Calculated properties

At the r2SCAN+SOC level, Ti2Pb (P63/mmc) (remark: doubtful: the average over energy may be far from the value at the Fermi level itself, and can even change the other way) shows a DOS within ~0.2 eV of E_F of 0.635 states/eV per atom.
At the GGA-PBEsol level, AgTaPt2 (Pmm2) shows a DOS within ~0.2 eV of E_F of 0.567 states/eV per atom, a mean Fermi velocity ⟨v_F⟩ of 5.284 10⁵ m/s, a Voigt–Reuss–Hill shear modulus of 77.37 GPa, a VRH-averaged elastic modulus E of 209.3 GPa, an orientationally averaged unscreened plasma frequency of 5.545 eV and a bulk resistivity × MFP, directional mean of 9.778 10⁻¹⁶ Ω m².
According to rev-vdW-DF2, Zn2SbTe (Amm2) has a DOS within ~0.2 eV of E_F of 0.352 states/eV per atom and a mean Fermi velocity ⟨v_F⟩ of 7.778 10⁵ m/s.
According to GGA-PBEsol, Zr3N2 (R-3m) has a DOS within ~0.2 eV of E_F of 0.557 states/eV per atom.
At the r2SCAN+SOC level, VPt2 (Cmcm) shows a DOS within ~0.2 eV of E_F of 0.911 states/eV per atom.
At the r2SCAN+SOC level, Y2HfIn3 (P4/mmm) shows a DOS within ~0.2 eV of E_F of 0.811 states/eV per atom.
At the TM level, Nb4SnC2P (P-6m2) shows a DOS within ~0.2 eV of E_F of 0.416 states/eV per atom.
According to rMS-RPBEl, Si5C3 (R3m) (-1% strain applied along the [0001] axis) has a DOS within ~0.2 eV of E_F of 0.150 states/eV per atom.
At the r²SCAN level, MgZr2Rh (P4mm) (at 4.5 GPa) shows a DOS within ~0.2 eV of E_F of 0.443 states/eV per atom and a mean Fermi velocity ⟨v_F⟩ of 4.339 10⁵ m/s.
According to r²SCAN, IrPt (P4/mmm) has a DOS within ~0.2 eV of E_F of 1.352 states/eV per atom, an orientationally averaged unscreened plasma frequency of 8.811 eV, an intraband plasma frequency ω_p (E ∥ ab) of 8.601 eV, an intraband plasma frequency ω_p (E ∥ c) of 9.216 eV, a bulk resistivity × MFP, directional mean of 3.938 10⁻¹⁶ Ω m² and an in-plane ρ_0 × λ (⊥ c) of 4.179 10⁻¹⁶ Ω m².
According to r2SCAN+D3(BJ)-ATM+SOC, Au2ZnGa2 (P-3m1) has a DOS within ~0.2 eV of E_F of 0.226 states/eV per atom.
According to DFT-LDA, MgSnTe2 (R-3m) has a DOS within ~0.2 eV of E_F of 0.039 states/eV per atom.
At the GGA-PBEsol level, Ga3AlP2Sb2 (P3m1) shows a DOS within ~0.2 eV of E_F of 0.070 states/eV per atom.
According to OFR2, Zr3Mo (Immm) has a DOS within ~0.2 eV of E_F of 1.054 states/eV per atom and a mean Fermi velocity ⟨v_F⟩ of 3.630 10⁵ m/s.
At the MS-PBEl level, Ti2FeH2 (I4/mmm) shows a DOS within ~0.2 eV of E_F of 0.240 states/eV per atom.
At the GGA-PBEsol level, Pd2CuAl4 (P4/mmm) shows a DOS within ~0.2 eV of E_F of 0.282 states/eV per atom, a Voigt–Reuss–Hill shear modulus of 48.27 GPa, a VRH-averaged elastic modulus E of 129.6 GPa, a C11 of 219.3 GPa, a C12 of 68.06 GPa and a C13 of 120.6 GPa.
At the HSEsol level, InGaTe2 (P4/mmm) (1.5 GPa) (remark: doubtful) shows a DOS within ~0.2 eV of E_F of 0.374 states/eV per atom and a mean Fermi velocity ⟨v_F⟩ of 8.381 10⁵ m/s.
At the TASK level, TaTiW2 (Imm2) shows a DOS within ~0.2 eV of E_F of 0.812 states/eV per atom and a mean Fermi velocity ⟨v_F⟩ of 4.557 10⁵ m/s.
At the vdW-DF-cx+SOC level, Ni5Pb (Cmmm) shows a DOS within ~0.2 eV of E_F of 1.512 states/eV per atom, a largest local magnetic moment (spin contribution) of 0.147 μB and a magnitude of the largest atomic orbital magnetic moment of 0.015 μB.
At the GGA-PBEsol level, In3As2 (R-3m) (at the lattice parameters of Sc3As2) shows a DOS within ~0.2 eV of E_F of 0.424 states/eV per atom.
At the r²SCAN level, Ti3NbCN3 (R3m) shows a DOS within ~0.2 eV of E_F of 0.375 states/eV per atom.
According to HSE, PtAg3 (Pm-3m) (+1% strain applied along the [111] axis) has a DOS within ~0.2 eV of E_F of 0.252 states/eV per atom, a mean Fermi velocity ⟨v_F⟩ of 10.99 10⁵ m/s, an E_strain of 0.619 meV per atom and a uniaxial stress σ (positive in tension) of 1.345 GPa.
At the r²SCAN level, Sc3C2 (P-3m1) shows a DOS within ~0.2 eV of E_F of 0.329 states/eV per atom.
At the r²SCAN level, Nb2Ti2CN2 (Imm2) shows a DOS within ~0.2 eV of E_F of 0.454 states/eV per atom.
According to mTASK, Zn2CoSn (P63/mmc) has a DOS within ~0.2 eV of E_F of 0.313 states/eV per atom.
According to GGA-PBEsol, Zr2ReRh (P4/mmm) (at the lattice parameters of Zr2FeRh) has a DOS within ~0.2 eV of E_F of 0.275 states/eV per atom.
At the vdW-DF-C09 level, Si2Te (Cmcm) (2 GPa) shows a DOS within ~0.2 eV of E_F of 0.236 states/eV per atom.
At the r2SCAN+rVV10 level, Sc3CuO (Pm-3m) shows a DOS within ~0.2 eV of E_F of 0.958 states/eV per atom, an orientationally averaged unscreened plasma frequency of 1.923 eV and a bulk resistivity × MFP, directional mean of 27.41 10⁻¹⁶ Ω m².
At the r²SCAN level, HfNb2N (P4/nmm) shows a DOS within ~0.2 eV of E_F of 0.770 states/eV per atom.
According to r²SCAN, BaMn2Sb2 (I4/mmm) (+2% strain applied along the [100] axis) (remark: not the ground state) has a DOS within ~0.2 eV of E_F of 0.560 states/eV per atom, a degree of spin polarisation around E_F of -41.89 % and a largest local magnetic moment (spin contribution) of 4.431 μB. In experiments on unstrained BaMn2Sb2 (tetragonal ThCr2Si2-type, I4/mmm), the ordered moment is 3.83 μB (single crystal, for Mn, 6 K, single-crystal neutron diffraction).
According to HSE12, Nb2MnRu (Fm-3m) (remark: doubtful) has a DOS within ~0.2 eV of E_F of 0.349 states/eV per atom.
According to r²SCAN, Zr2InAl (P4/mmm) (under biaxial strain of +1% in the (100) plane, other dimensions fixed) has a DOS within ~0.2 eV of E_F of 0.642 states/eV per atom, a mean Fermi velocity ⟨v_F⟩ of 4.205 10⁵ m/s, an E_strain of 3.224 meV per atom and a mean biaxial stress (tension positive) of 2.402 GPa.